{"formula": "SrSnCuSe3", "sg": "P21/m", "xc": "PET-OMat-S (machine-learned potential)", "modulus of rigidity (Hill average) [GPa]": 19.77, "polycrystalline Young's modulus (Hill) [GPa]": 49.01, "Poisson's ratio (Voigt–Reuss–Hill average)": 0.240, "longitudinal sound velocity vl (polycrystalline) [km/s]": 3.281, "transverse elastic wave velocity in the polycrystal [km/s]": 1.920, "elastic Debye temperature θD [K]": 213.5}
{"formula": "PtAgF6", "sg": "P-31c", "xc": "SevenNet-l3i5 (machine-learned potential)", "modulus of rigidity (Hill average) [GPa]": 8.53, "polycrystalline Young's modulus (Hill) [GPa]": 22.70, "relative energy vs. the R-3 polymorph [meV per atom]": -0.22, "Poisson's ratio (Voigt–Reuss–Hill average)": 0.331, "longitudinal sound velocity vl (polycrystalline) [km/s]": 2.415, "transverse elastic wave velocity in the polycrystal [km/s]": 1.214}
{"formula": "Ge4Nb3TiY2", "sg": "C222", "xc": "PET-OMat-S (machine-learned potential)", "modulus of rigidity (Hill average) [GPa]": 46.22, "polycrystalline Young's modulus (Hill) [GPa]": 122.4, "Poisson's ratio (Voigt–Reuss–Hill average)": 0.324, "longitudinal sound velocity vl (polycrystalline) [km/s]": 5.134, "transverse elastic wave velocity in the polycrystal [km/s]": 2.622, "elastic Debye temperature θD [K]": 324.2}
{"formula": "wurtzite Si0.5Ge0.5", "sg": "P6_3mc", "xc": "GFN1-xTB (tight binding)", "modulus of rigidity (Hill average) [GPa]": 38.12, "polycrystalline Young's modulus (Hill) [GPa]": 97.92, "single-crystal elastic constant C11 [GPa]": 133.2, "single-crystal elastic constant C12 [GPa]": 52.18, "single-crystal elastic constant C13 [GPa]": 39.79, "single-crystal elastic constant C33 [GPa]": 150.7}
{"formula": "Al2Co4IrNi", "sg": "Cmmm", "xc": "MACE-MPA-0 (machine-learned potential)", "modulus of rigidity (Hill average) [GPa]": 66.27, "polycrystalline Young's modulus (Hill) [GPa]": 176.9, "Poisson's ratio (Voigt–Reuss–Hill average)": 0.334, "longitudinal sound velocity vl (polycrystalline) [km/s]": 5.338, "transverse elastic wave velocity in the polycrystal [km/s]": 2.663, "elastic Debye temperature θD [K]": 388.4}
{"formula": "MnRh2SeO8", "sg": "P2/m", "xc": "MACE-MPA-0 (machine-learned potential)", "remark": "doubtful", "modulus of rigidity (Hill average) [GPa]": 62.90, "polycrystalline Young's modulus (Hill) [GPa]": 163.6, "Poisson's ratio (Voigt–Reuss–Hill average)": 0.301, "longitudinal sound velocity vl (polycrystalline) [km/s]": 6.132, "transverse elastic wave velocity in the polycrystal [km/s]": 3.273, "elastic Debye temperature θD [K]": 489.1}
{"formula": "CuTe2Ti6", "sg": "P-62m", "xc": "PET-MAD-S 1.6 (machine-learned potential)", "modulus of rigidity (Hill average) [GPa]": 60.96, "polycrystalline Young's modulus (Hill) [GPa]": 156.8, "single-crystal elastic constant C11 [GPa]": 201.9, "single-crystal elastic constant C12 [GPa]": 86.91, "single-crystal elastic constant C13 [GPa]": 84.27, "single-crystal elastic constant C33 [GPa]": 187.8}
{"formula": "Ag2SbScSe4", "sg": "Cmme", "xc": "PET-MAD-S 1.6 (machine-learned potential)", "modulus of rigidity (Hill average) [GPa]": 21.71, "polycrystalline Young's modulus (Hill) [GPa]": 58.74, "Poisson's ratio (Voigt–Reuss–Hill average)": 0.353, "longitudinal sound velocity vl (polycrystalline) [km/s]": 3.898, "transverse elastic wave velocity in the polycrystal [km/s]": 1.857, "elastic Debye temperature θD [K]": 218.6}
{"formula": "AuSbSn", "sg": "F-43m", "xc": "PET-OMat-S (machine-learned potential)", "modulus of rigidity (Hill average) [GPa]": 8.37, "polycrystalline Young's modulus (Hill) [GPa]": 24.14, "single-crystal elastic constant C11 [GPa]": 88.65, "single-crystal elastic constant C12 [GPa]": 58.16, "single-crystal elastic constant C44 [GPa]": 5.48, "Poisson's ratio (Voigt–Reuss–Hill average)": 0.441}
{"formula": "AgHfSi2", "sg": "P4/nmm", "xc": "SevenNet-l3i5 (machine-learned potential)", "modulus of rigidity (Hill average) [GPa]": 44.65, "polycrystalline Young's modulus (Hill) [GPa]": 119.3, "single-crystal elastic constant C11 [GPa]": 181.4, "single-crystal elastic constant C12 [GPa]": 142.3, "single-crystal elastic constant C13 [GPa]": 78.18, "single-crystal elastic constant C33 [GPa]": 158.0}
{"formula": "Ru3Ti", "sg": "Pm-3m", "xc": "PET-OMat-S (machine-learned potential)", "modulus of rigidity (Hill average) [GPa]": 92.95, "polycrystalline Young's modulus (Hill) [GPa]": 244.5, "single-crystal elastic constant C11 [GPa]": 303.7, "single-crystal elastic constant C12 [GPa]": 179.0, "single-crystal elastic constant C44 [GPa]": 121.5, "Poisson's ratio (Voigt–Reuss–Hill average)": 0.315}
{"formula": "FeBiTe", "sg": "P21/c", "xc": "PET-OMat-S (machine-learned potential)", "modulus of rigidity (Hill average) [GPa]": 52.36, "polycrystalline Young's modulus (Hill) [GPa]": 131.2, "Poisson's ratio (Voigt–Reuss–Hill average)": 0.253, "longitudinal sound velocity vl (polycrystalline) [km/s]": 3.997, "transverse elastic wave velocity in the polycrystal [km/s]": 2.298, "elastic Debye temperature θD [K]": 271.6}
{"formula": "zinc-blende gallium(III) antimonide", "xc": "rev-vdW-DF2", "modulus of rigidity (Hill average) [GPa]": 27.72, "polycrystalline Young's modulus (Hill) [GPa]": 68.54, "E − EWZ [meV per atom]": -14.75, "Poisson's ratio (Voigt–Reuss–Hill average)": 0.236, "Vickers hardness HV from an empirical formula [GPa]": 4.186, "longitudinal sound velocity vl (polycrystalline) [km/s]": 3.899, "measured": "shear modulus 34.2 GPa (isotropic average of measured elastic constants), Young's modulus 76 GPa (sphalerite), Poisson's ratio 0.3 (sphalerite), Knoop hardness 450 kgf/mm² (300 K), longitudinal speed of sound 4.3 km/s"}
{"formula": "CCr2In2", "sg": "P6_3/mmc", "xc": "PET-OMat-S (machine-learned potential)", "modulus of rigidity (Hill average) [GPa]": 47.66, "polycrystalline Young's modulus (Hill) [GPa]": 122.6, "single-crystal elastic constant C11 [GPa]": 170.4, "single-crystal elastic constant C12 [GPa]": 66.27, "single-crystal elastic constant C13 [GPa]": 47.48, "single-crystal elastic constant C33 [GPa]": 199.0}
{"formula": "Lu2Mg2Pt3", "sg": "R-3m", "xc": "PET-OMat-S (machine-learned potential)", "modulus of rigidity (Hill average) [GPa]": 32.55, "polycrystalline Young's modulus (Hill) [GPa]": 87.48, "single-crystal elastic constant C11 [GPa]": 148.3, "single-crystal elastic constant C12 [GPa]": 83.54, "single-crystal elastic constant C13 [GPa]": 61.03, "single-crystal elastic constant C33 [GPa]": 137.0}
{"formula": "AuBa4Co", "sg": "C2/m", "xc": "PBEsol", "modulus of rigidity (Hill average) [GPa]": 5.85, "polycrystalline Young's modulus (Hill) [GPa]": 15.34, "Poisson's ratio (Voigt–Reuss–Hill average)": 0.311, "longitudinal sound velocity vl (polycrystalline) [km/s]": 1.996, "transverse elastic wave velocity in the polycrystal [km/s]": 1.046, "elastic Debye temperature θD [K]": 100.5}
{"formula": "MgN2Ti", "sg": "I4_1/amd", "xc": "PET-MAD-S 1.6 (machine-learned potential)", "modulus of rigidity (Hill average) [GPa]": 168.2, "polycrystalline Young's modulus (Hill) [GPa]": 395.2, "single-crystal elastic constant C11 [GPa]": 419.2, "single-crystal elastic constant C12 [GPa]": 116.5, "single-crystal elastic constant C13 [GPa]": 105.1, "single-crystal elastic constant C33 [GPa]": 340.4}
{"formula": "Br6CeCs2", "sg": "P-3m1", "case": "cell parameters taken from Cs2CeCl6", "xc": "PET-OMat-S (machine-learned potential)", "modulus of rigidity (Hill average) [GPa]": 8.00, "polycrystalline Young's modulus (Hill) [GPa]": 21.20, "single-crystal elastic constant C11 [GPa]": 35.02, "single-crystal elastic constant C12 [GPa]": 16.15, "single-crystal elastic constant C13 [GPa]": 12.23, "single-crystal elastic constant C33 [GPa]": 30.83}
{"formula": "Ag3O4Sb", "sg": "C2/c", "xc": "SevenNet-0 (machine-learned potential)", "modulus of rigidity (Hill average) [GPa]": 9.80, "polycrystalline Young's modulus (Hill) [GPa]": 27.47, "Poisson's ratio (Voigt–Reuss–Hill average)": 0.401, "longitudinal sound velocity vl (polycrystalline) [km/s]": 3.050, "transverse elastic wave velocity in the polycrystal [km/s]": 1.238, "elastic Debye temperature θD [K]": 163.8}
{"formula": "Co6PtNi", "sg": "C2/m", "xc": "EAM (force field)", "modulus of rigidity (Hill average) [GPa]": 59.00, "polycrystalline Young's modulus (Hill) [GPa]": 159.8, "Poisson's ratio (Voigt–Reuss–Hill average)": 0.354, "longitudinal sound velocity vl (polycrystalline) [km/s]": 4.867, "transverse elastic wave velocity in the polycrystal [km/s]": 2.314, "elastic Debye temperature θD [K]": 343.9}
{"formula": "CoFe2Ni", "sg": "P4/mmm", "xc": "SevenNet-0 (machine-learned potential)", "modulus of rigidity (Hill average) [GPa]": 44.99, "polycrystalline Young's modulus (Hill) [GPa]": 124.4, "single-crystal elastic constant C11 [GPa]": 201.0, "single-crystal elastic constant C12 [GPa]": 178.1, "single-crystal elastic constant C13 [GPa]": 160.6, "single-crystal elastic constant C33 [GPa]": 198.3}
{"formula": "SrO (strontium monoxide)", "sg": "P6_3/mmc", "xc": "PBEsol", "modulus of rigidity (Hill average) [GPa]": 25.90, "polycrystalline Young's modulus (Hill) [GPa]": 69.75, "total energy with respect to the NaCl-type structure [meV per atom]": 74.33, "transverse elastic wave velocity in the polycrystal [km/s]": 2.453, "elastic Debye temperature θD [K]": 302.4, "measured": "SrO (cubic, Fm-3m): Young's modulus 143 GPa (polycrystal, 293 K, isotropic average from single-crystal data); SrO (rock salt, Fm-3m): transverse speed of sound 3.423 km/s (single crystal, 298 K, Hill average from single-crystal constants, ultrasonic pulse), Debye temperature 437.8 K (298 K, from elastic constants, Hill average of single-crystal elastic constants, ultrasonic pulse); SrO (rocksalt, Fm-3m): shear modulus 59 GPa"}
{"formula": "Al4Cu2NiRh", "sg": "Imm2", "xc": "SevenNet-l3i5 (machine-learned potential)", "remark": "doubtful: it relaxed to a cell whose proportions differ from the given one's by over 8%", "modulus of rigidity (Hill average) [GPa]": 32.31, "polycrystalline Young's modulus (Hill) [GPa]": 89.87, "maximum zone-centre phonon frequency ω_max of the modelled cell [cm^-1]": 371.6, "ΔE relative to the Amm2 configuration [meV per atom]": 3.721, "Poisson's ratio (Voigt–Reuss–Hill average)": 0.391, "longitudinal sound velocity vl (polycrystalline) [km/s]": 5.355}
{"formula": "Ta4VMn5", "sg": "P4/mmm", "xc": "PET-OMat-S (machine-learned potential)", "modulus of rigidity (Hill average) [GPa]": 103.0, "polycrystalline Young's modulus (Hill) [GPa]": 268.3, "single-crystal elastic constant C11 [GPa]": 427.4, "single-crystal elastic constant C12 [GPa]": 123.5, "single-crystal elastic constant C13 [GPa]": 126.9, "single-crystal elastic constant C33 [GPa]": 428.6}
{"formula": "AgCo7", "sg": "P-6m2", "xc": "EAM (force field)", "modulus of rigidity (Hill average) [GPa]": 54.95, "polycrystalline Young's modulus (Hill) [GPa]": 148.9, "single-crystal elastic constant C11 [GPa]": 228.8, "single-crystal elastic constant C12 [GPa]": 143.6, "single-crystal elastic constant C13 [GPa]": 122.8, "single-crystal elastic constant C33 [GPa]": 309.7}
{"formula": "SrTiF6 (strontium fluorotitanate)", "sg": "R-3m", "case": "cell parameters taken from SrCrF6", "xc": "LDA", "modulus of rigidity (Hill average) [GPa]": 44.86, "polycrystalline Young's modulus (Hill) [GPa]": 119.1, "single-crystal elastic constant C11 [GPa]": 179.1, "single-crystal elastic constant C12 [GPa]": 89.21, "single-crystal elastic constant C13 [GPa]": 64.68}
{"formula": "Zr3Co2Sn3", "sg": "P-62m", "xc": "PET-OMat-S (machine-learned potential)", "modulus of rigidity (Hill average) [GPa]": 44.53, "polycrystalline Young's modulus (Hill) [GPa]": 117.6, "single-crystal elastic constant C11 [GPa]": 159.5, "single-crystal elastic constant C12 [GPa]": 80.00, "single-crystal elastic constant C13 [GPa]": 91.89, "single-crystal elastic constant C33 [GPa]": 137.8}
{"formula": "CoCrGaRu", "sg": "F-43m", "xc": "MACE-MPA-0 (machine-learned potential)", "modulus of rigidity (Hill average) [GPa]": 78.64, "polycrystalline Young's modulus (Hill) [GPa]": 206.1, "single-crystal elastic constant C11 [GPa]": 239.9, "single-crystal elastic constant C12 [GPa]": 151.8, "single-crystal elastic constant C44 [GPa]": 115.9, "Poisson's ratio (Voigt–Reuss–Hill average)": 0.310}
{"formula": "Mo2NO5Pb2", "sg": "P4/mmm", "xc": "MACE-MPA-0 (machine-learned potential)", "modulus of rigidity (Hill average) [GPa]": 45.68, "polycrystalline Young's modulus (Hill) [GPa]": 124.9, "single-crystal elastic constant C11 [GPa]": 199.8, "single-crystal elastic constant C12 [GPa]": 148.9, "single-crystal elastic constant C13 [GPa]": 120.3, "single-crystal elastic constant C33 [GPa]": 231.8}
{"formula": "W3MoSe4Te4", "sg": "Cm", "xc": "MACE-MPA-0+D3(BJ) (machine-learned potential)", "modulus of rigidity (Hill average) [GPa]": 29.62, "polycrystalline Young's modulus (Hill) [GPa]": 75.97, "Poisson's ratio (Voigt–Reuss–Hill average)": 0.282}
{"formula": "LaO6Pb2Ta", "sg": "R-3", "xc": "SOGGA", "modulus of rigidity (Hill average) [GPa]": 41.23, "polycrystalline Young's modulus (Hill) [GPa]": 109.5, "single-crystal elastic constant C11 [GPa]": 177.2, "single-crystal elastic constant C12 [GPa]": 104.5, "single-crystal elastic constant C13 [GPa]": 68.47}
{"formula": "As3GaSb4Se4Te8", "sg": "Pm", "xc": "PET-OMAD-S+D3(BJ) (machine-learned potential)", "modulus of rigidity (Hill average) [GPa]": 22.86, "polycrystalline Young's modulus (Hill) [GPa]": 60.26, "Poisson's ratio (Voigt–Reuss–Hill average)": 0.318}